Computed values

Task: estimate the HSE06@PBE result for LuF3 (space group P-3m1).
Answer: calculated VBM–CBM gap 9.91 eV

Task: estimate the PBEsol result for a neutral gallium vacancy defect in Al2GaAs3 (space group P3m1, #156) (+1% equibiaxial strain in (0001) ∥ cubic {111}, supercell size: 54 atoms) (remark: doubtful).
Answer: net spin magnetisation per cell 0.500 μ_B and max. atomic spin moment m_s 0.050 μ_B

Task: estimate the PBEsol result for a neutral oxygen vacancy defect (site 4 of 4) in magnesium orthogermanate (Mg2GeO4) (space group Imma, #74) (28-atom cell, chemical potentials of the pure elements).
Answer: ΔE_f 4.39 eV

Task: estimate the r2SCAN result for indium replacing magnesium in cubic perovskite caesium magnesium fluoride (with 12.5% indium).
Answer: net spin magnetisation per cell 1 μ_B and max. atomic spin moment m_s 0.501 μ_B

Task: estimate the MACE-MPA-0 (machine-learned potential) result for NbTaHfN3 (space group Cm, #8).
Answer: V/N 11.1 Å3/atom

Task: estimate the PBE+D3(BJ) result for Al3Ga3As5P (space group Cm, #8).
Answer: hole eff. mass (directional harmonic avg.) 0.181 m_e

Task: estimate the HSE06 result for a nanosheet of antimony(III) bromide (SbBr3) (space group C2/m, #12) (N = 2 layers).
Answer: IP 7.15 eV

Task: estimate the vdW-DF-cx result for AlBNP (space group P-6m2, #187).
Answer: calculated electronic gap between occupied and empty levels 0.153 eV

Q: What does PBEsol give for the (111) surface of L12 MnNi3 (space group Pm-3m) (6.1 Å film)?
A: The mean nearest-neighbour (NN) spacing is 2.452 Å, the slab thickness between the outermost nuclei is 4.156 Å and the separation of the closest pair of atoms is 2.446 Å.

Task: estimate the PBE result for germanium replacing gallium in GaScN2 (space group R-3m, #166) (site fraction 1/7).
Answer: lattice parameter a 3.126 Å, c-axis lattice parameter 15.07 Å, average distance from the impurity site to the 6 nearest atoms 2.110 Å and change in average atomic volume -0.249 %

Task: estimate the PBEsol result for scheelite-type silver(I) perrhenate.
Answer: V/N 13.5 Å3/atom
Measurements on it find a volume of 14.18 Å³/atom (297 K, diffraction).

Q: What does PBEsol give for the (100) surface of D022 NbPd3 (space group I4/mmm) (3.9 Å film)?
A: The workfunction is 4.94 eV.

Task: estimate the WC result for a C16 FeZr2(101) slab (6.3 Å thin film).
Answer: workfunction 3.31 eV

Q: What does rev-vdW-DF2 give for the (11-20) surface of AlBN2 (space group R3m) (4.3 Å film) (remark: doubtful: it includes the strain energy of another functional's geometry)?
A: The surface formation energy is 1.94 J m-2.

Task: estimate the PBE result for c-boron monoarsenide.
Answer: V/N 14.0 Å3/atom
In the lab, it shows a volume of 13.63 Å³/atom (diffraction).

Q: What does PET-OMat-S (machine-learned potential) give for zinc replacing silver in disilver oxide (Ag2O) (space group P42/nnm, #134) (-0.8% (001) epitaxial strain, dopant fraction 1/16) (remark: doubtful: it relaxed to a cell whose proportions differ from the given one's by over 8%)?
A: The substitution energy is -1.03 eV.

Q: What does PET-OMat-S (machine-learned potential) give for GaIn5As6 (space group Cm, #8)?
A: The Voigt–Reuss–Hill shear modulus is 26.67 GPa, the modulus of elasticity (Hill average) is 67.89 GPa, the Voigt-Reuss-Hill Poisson ratio ν_VRH is 0.273, the H_V (empirical estimate) is 4.028 GPa, the isotropic aggregate V_P is 4.018 km s⁻¹ and the transverse sound velocity v_t of the polycrystalline aggregate is 2.247 km s⁻¹.

Q: What does revPBE give for GaAl3Sb3As (space group R3m, #160)?
A: The hole eff. mass (directional harmonic avg.) is 0.119 m_e and the excess enthalpy over a mechanical mixture of P-43m Al3GaSb4 and P-43m Al3GaAs4 is 22.08 meV/atom.

Task: estimate the PBE result for a rutile germanium(IV) oxide(100) slab (space group P42/mnm, #136) (6.7 Å thin film).
Answer: surface formation energy 0.79 J m-2

Task: estimate the MACE-MPA-0+D3(BJ) (machine-learned potential) result for Bi2Cd2O4BrCl (space group Pm, #6).
Answer: bulk elastic modulus 50 GPa

Q: What does PBEsol give for a WGeSi(001) slab (space group C2/m, #12) (12.1 Å thin film)?
A: The mean nearest-neighbour (NN) spacing is 2.592 Å, the slab thickness between the outermost nuclei is 10.98 Å and the separation of the closest pair of atoms is 2.531 Å.

Q: What does r2SCAN give for palladium replacing nickel in Zn2CuNi (space group Pmmm, #47) (biaxial ε_∥ = -2.4% on (010) ≡ {001}_tet, doping level 1/8)?
A: The electronic density of states near the Fermi level (within about 0.4 eV) is 0.356 states/eV per atom.

Q: What does optB86b-vdW give for a nanosheet of 2H-tungsten(IV) telluride (1L)?
A: The cleaving energy is 0.41 J m-2.

Task: estimate the LDA result for a Pt2Mo-type Ni2V(100) slab (3.8 Å thin film) (remark: doubtful: it includes the strain energy of another functional's geometry).
Answer: surface formation energy 3.18 J m-2

Q: What does PW91 give for InB2AlP4 (space group Amm2, #38)?
A: The m_e* is 0.53 m_e.

Q: What does LDA give for In substituting for Ge in ZrGeO4 (space group P4/nbm) (1 in 4)?
A: The net spin magnetisation per cell is 1 μ_B and the max. atomic spin moment m_s is 0.125 μ_B.

Task: estimate the PBEsol result for niobium replacing titanium in zirconium titanate (ZrTiO4) (space group C2/m, #12) (site fraction 1/6).
Answer: substitution energy 1.51 eV

Task: estimate the PBEsol result for a GaIn2As2Sb(100) slab (space group Imm2, #44) (6.5 Å thin film).
Answer: E_vac − E_CBM 4.63 eV

Q: What does PBEsol give for a neutral tellurium vacancy defect (site 2 of 5) in Ge2BiSbTe5 (space group Cm, #8) (simulation box of 36 atoms)?
A: The average nearest-neighbor outward relaxation at the defect site is -0.091 Å and the maximum host-atom displacement is 0.440 Å.

Q: What does r2SCAN give for AlIn2As3 (space group I-4m2, #119)?
A: The lattice parameter a is 4.213 Å and the c-axis lattice parameter is 17.89 Å.

Task: estimate the PET-OMAD-S (machine-learned potential) result for a GePb3C3Sn(11-20) slab (space group P3m1, #156) (3.9 Å thin film).
Answer: surface formation energy 0.76 J m-2

Q: What does r2SCAN give for HgPb3SeTe3 (space group Amm2, #38)?
A: The calculated VBM–CBM gap is 0.19 eV.